## Sb4SSeTe4, 2D sheet
DFT-LDA results
remark: doubtful
ionization potential: 5.71 eV

## MgGeN2 (magnesium germanium nitride) (No. 156)
HSE06 hybrid DFT results
theoretical smallest direct gap: 1.262 eV
experimental value: MgGeN2 (Pna21): band gap = 4.28 eV (film, optical transmittance)

## CdIn2Se4 (cadmium indium selenide) (No. 121), (1 0 1) slab, film thickness 5.2 Å
DFT (PBEsol) results
ionization potential: 6.21 eV

## Mg4ZnCd2O7 (No. 8)
r²SCAN+rVV10 results
formation energy: -2.25 eV/atom

## HfZrTi2O8 (No. 6), P_O center (site 3 of 8), on 1 of 16 sublattice sites
DFT (PBE) results
lattice constant a: 5.950 Å
lattice constant b: 3.897 Å
lattice constant c: 9.306 Å
mean distance from the doped site to its 2 nearest neighbours: 2.531 Å
change in volume per atom: -5.338 %

## Pb4TeSe3 (Pm-3m)
HSE06 hybrid DFT results
theoretical widest gap near the Fermi level: 0.554 eV
theoretical gap between filled and empty levels: 0.554 eV

## InGaSSe (R3m)
PET-OMat-S+D3(BJ) (machine-learned potential) results
elastic constant C44: 8.52 GPa
Poisson's ratio (Hill average): 0.261

## Zr4CN3 (Pm-3m), neutral Zr vacancy (next to 2 C and 4 N), 32-atom cell
DFT (PBEsol) results
mean outward shift of the defect site's first shell of neighbours: 0.076 Å
largest shift of a host atom: 0.077 Å

## SnF4 (tin tetrafluoride) (No. 139)
rev-vdW-DF2 results
formation energy: -2.44 eV/atom
experimental value: formation enthalpy = -1188 kJ/mol, or -2.463 eV/atom (298.15 K)

## MnP-type palladium monosilicide(0 0 1) surface, film thickness 12.2 Å
DFT (PBEsol) results
mean distance to the nearest neighbour: 2.423 Å
distance between the film's outermost nuclei: 11.00 Å
shortest distance between two atoms: 2.408 Å

## CaMg2Bi2 (No. 164), In_Mg center, on 1 of 12 sublattice sites
r2SCAN meta-GGA results
remark: doubtful
net spin moment of the cell: 0.379 μB
largest spin moment on one atom: 0.054 μB

## Cs2ClBr (P4/mmm), S substituting for Br, under +1.2% of biaxial strain in the (001) plane, 1 in 8
PBE+D3(BJ) results
remark: doubtful: it includes the strain energy of another functional's geometry
substitution energy: 3.16 eV

## MgCdF4 (No. 65), neutral V_Mg center, biaxially strained by +1.5% in the (010) plane (tetragonal {110}), cell of 24 atoms
DFT (PBEsol) results
theoretical widest gap near the Fermi level: 4.280 eV
theoretical gap between filled and empty levels: 0.000 eV

## Li9Bi2Sb(0 0 1) surface (No. 71), film thickness 21.0 Å
optB88-vdW results
remark: doubtful: it includes the strain energy of another functional's geometry
surface energy: 0.66 J/m2

## rock-salt tin(II) selenide(1 1 0) surface (No. 225), film thickness 8.4 Å
DFT-LDA results
ionization potential: 4.74 eV
experimental value: SnSe (orthorhombic (GeS-type, Pnma)): ionisation energy = 4.92 eV ((100) face, XPS secondary cut-off)

## HfSnO4 (No. 51), N_O center (next to 1 Hf and 1 Sn), 6.25% N doping
DFT (PBEsol) results
net spin moment of the cell: 1 μB
largest spin moment on one atom: 0.637 μB